Calculated properties

Experimentally, unstrained CaMoO4 (I41/a) has a volume of 12.98 Å³/atom (diffraction). We ran DFT-LDA on scheelite-type CaMoO4 (space group I41/a) (-2% biaxial strain in the (001) plane) and found that its volume is 11.9 Å³ per atom.
As measured, WO2 (P21/c) has a volume of 11.09 Å³/atom (diffraction). When tungsten dioxide (space group I41/amd) is calculated with DFT (PBEsol), the volume is 10.7 Å³ per atom.
We ran PET-OMat-S (machine-learned potential) on ScNbMnFe (space group P42/mmc) (+3% biaxial strain in the (001) plane) and found that its volume is 15.3 Å³ per atom.
When RbNaBa2P2 (space group P-4m2) is calculated with DFT (PBEsol), the volume is 34.5 Å³ per atom.